{"compound": "In5GaSe3S3", "space_group": "Cm", "method": "rVV10", "V/N [Å³/atom]": 28.2}
{"compound": "Sr2BiF2", "space_group": "I4/mmm", "method": "PBEsol", "V/N [Å³/atom]": 23.2}
{"compound": "ThOSe", "space_group": "P4/nmm", "method": "MACE-MPA-0 (machine-learned potential)", "V/N [Å³/atom]": 19.0, "observed": "volume 19.10 Å³/atom (diffraction)"}
{"compound": "HfMnIr2", "space_group": "Fm-3m", "method": "r2SCAN", "V/N [Å³/atom]": 15.9}